Calculated properties

SevenNet-0 (machine-learned potential) gives Ag<sub>3</sub>PS<sub>4</sub> (space group I-42m, tetragonal) a softest optical mode frequency at q = 0 (negative if unstable) of 27.80 cm^-1. PBEsol predicts that Cd<sub>5</sub>Se<sub>3</sub>Te<sub>2</sub> (space group Imm2, orthorhombic) (biaxially strained by -1.6% in the (010) plane) has a calculated energy band gap of 0.35 eV. When CdSe0.6Te0.4 (hexagonal, P63mc) is measured, the band gap is 1.55 eV (film, optical absorption). PBEsol predicts that Pt<sub>6</sub>SiGe<sub>3</sub> (space group C2/m, monoclinic) (uniaxially strained by +1.6% along [100], zero transverse strain) (remark: without LO-TO splitting) has an ω<sub>max</sub>(Γ) of 273 cm^-1. HSE06 gives HfNb<sub>3</sub>CN<sub>3</sub> (space group Pm-3m, cubic) a mean atomic volume of 10.9 A^3/atom. WC gives SrSnF6 (space group P312) an elastic stiffness constant C<sub>33</sub> of 58.79 GPa, an elastic stiffness constant C<sub>44</sub> of 30.68 GPa, a Poisson's ratio (Voigt–Reuss–Hill average) of 0.328, a v<sub>L</sub> (polycrystal) of 3.321 km s⁻¹, a speed of sound (shear waves, polycrystal) of 1.681 km s⁻¹ and a Debye characteristic temperature from elastic data of 215.9 K. HSE06 gives ScAgIn (space group Amm2, orthorhombic) a calculated energy band gap of 0.00 eV. SevenNet-0 (machine-learned potential) gives GaPOS<sub>3</sub> (space group P1, triclinic) (uniaxially strained by -2.4% along [001]) an energy relative to the unstrained structure of 1.047 meV atom⁻¹ and a σ (uniaxial, tension positive) of -0.637 GPa. PBEsol predicts that KGaSnS<sub>4</sub> (space group I-4, tetragonal) has a bulk modulus B of 19 GPa. r²SCAN+rVV10 gives IrCu<sub>2</sub>Al (space group I4/mmm, tetragonal) a D(E) averaged from about 0.2 eV below to about 0.2 eV above E<sub>F</sub> of 0.476 states/eV per atom and an average electron speed at the Fermi level of 5.541 10⁵ m/s. PBEsol predicts that Ti<sub>2</sub>InSb<sub>3</sub> (space group P-4m2, tetragonal) has a basal-plane ρλ of 15.37 10⁻¹⁶ Ω m², a (ρλ)_c of 58.16 10⁻¹⁶ Ω m², a Poisson's ratio (Voigt–Reuss–Hill average) of 0.241, a v<sub>L</sub> (polycrystal) of 4.790 km s⁻¹, a speed of sound (shear waves, polycrystal) of 2.800 km s⁻¹ and a Debye characteristic temperature from elastic data of 333.9 K. HSE06 predicts that WAl<sub>3</sub> (space group Pm-3m, cubic) (with the lattice vectors of TiAl<sub>3</sub>) has a calculated energy band gap of 0.00 eV. LDA gives BaLi<sub>2</sub>SiTe<sub>3</sub>Se (space group Cm, monoclinic) a hole effective mass m<sub>h</sub>* harmonically averaged over directions of 0.508 m0.